Computed values

GFN1-xTB (tight binding) run on InGaPAs [P3m1], +2.4% biaxial strain in the (0001) plane, other dimensions held finished: lowest optical phonon frequency at Γ (imaginary shown as negative) = 45.05 cm-1
DFT (LDA) run on cubic Cu2Se finished: average volume per atom = 15.1 Å3/atom [experiment: Cu2Se (F-43m): volume 16.60 Å³/atom (diffraction)]
revPBE run on Pb3Ti2ZrO9 [P4/mmm] finished: CBM effective mass = 0.77 m₀
DFT-PBEsol run on Fe2SbCl, sheet finished: magnetic moment per atom = 1.23 μ_B/atom
DFT-PBEsol run on LaScHf2O7 [No. 5], under uniaxial strain of -0.8% in the [010] direction finished: harmonic mean of the directional hole effective masses = 1.652 m₀, E_strained − E_unstrained = 0.143 meV/atom, uniaxial stress (tension positive) = -0.139 GPa
DFT-PBEsol run on NbMo [No. 221] finished: ΔHf = -0.13 eV per atom
DFT-PBEsol run on L11 CoPt, (0001)-layered antiferromagnetic order finished: average volume per atom = 13.0 Å3/atom [experiment: CoPt (P4/mmm): volume 13.34 Å³/atom (diffraction)]
DFT-r2SCAN run on TaW6 [C2/m], -3.6% biaxial strain in the (001) plane (remark: doubtful: the k-mesh, or the interpolation on it, may be too coarse) finished: density of states N(E) averaged over approximately EF ± 0.2 eV = 0.375 states/eV per atom
DFT-PBEsol run on HfTiO4 [No. 26], +1.5% biaxial strain parallel to (100) finished: lowest optical phonon frequency at Γ (imaginary shown as negative) = 38.20 cm-1, ⟨ε∞⟩ = 3.683, n_avg (long-wavelength limit, mean over directions) = 1.919 [experiment: HfTiO4 (orthorhombic, Pbcn): refractive index 2.08 (film, at 550 nm, as deposited, XPS Hf:Ti 0.48:0.52)]
DFT-PBEsol run on Cu2Al3 [No. 71] finished: maximum distance from Al to its first-shell neighbors = 2.869 Å
PET-MAD-S 1.6 (machine-learned potential) run on In8N7As [Cm] finished: average volume per atom = 16.8 Å3/atom
GW (G0W0 from PBE) run on β-MgCl2 [No. 164], +0.5% biaxial strain parallel to (0001) finished: computed Eg (direct) = 8.055 eV [experiment: unstrained MgCl2 (R-3m): band gap 7.5 eV (estimated from Cl K X-ray emission and absorption spectra)]
DFT-PBEsol run on Zr2Sn3O10 [No. 65] (remark: doubtful: it includes the strain energy of another functional's geometry) finished: ΔHf = -2.27 eV per atom
DFT-r2SCAN run on Sc3LaB [No. 221] finished: density of states N(E) averaged over approximately EF ± 0.2 eV = 1.317 states/eV per atom
DFT (LDA) run on MoSb [No. 187] finished: lowest optical phonon frequency at Γ (imaginary shown as negative) = 241.1 cm-1
DFT-PBE run on TiWAl4 [No. 22] finished: magnetic moment per atom = 0.15 μ_B/atom
DFT-PBEsol run on Co2PtNiGe8 [No. 12] finished: average volume per atom = 15.5 Å3/atom
DFT-PBEsol run on SnGeSiN4 [No. 8] (remark: without LO-TO splitting) finished: ω_max(Γ) = 822 cm-1
DFT-PBE run on KCuNbN2 [No. 115], +1.6% (100) biaxial strain, out-of-plane dimension fixed finished: density of states N(E) averaged over approximately EF ± 0.2 eV = 0.592 states/eV per atom, E_strained − E_unstrained = 3.733 meV/atom, average of the two in-plane principal stresses (tension taken as positive) = 1.907 GPa
CHGNet 0.3.0 (machine-learned potential) run on spinel Si3N4, +1% biaxial strain parallel to (001) finished: average volume per atom = 8.5 Å3/atom [experiment: unstrained Si3N4 (P63/m): volume 10.39 Å³/atom (150 K, diffraction)]
DFT-PBE run on Cs3BrI2 [I4/mmm] finished: harmonic mean of the directional hole effective masses = 1.182 m₀
DFT-r2SCAN run on Nb4CAs3 [No. 156] finished: average volume per atom = 16.1 Å3/atom
DFT-PBE run on CoRh4Al5 [No. 83] finished: density of states N(E) averaged over approximately EF ± 0.2 eV = 0.303 states/eV per atom
DFT-PBE run on GaAl2N3 [No. 8] finished: computed Eg (direct) = 3.154 eV [experiment: GaAl2N3 (alloy, P63mc): band gap 4.87 eV (film, optical transmittance and reflectance)]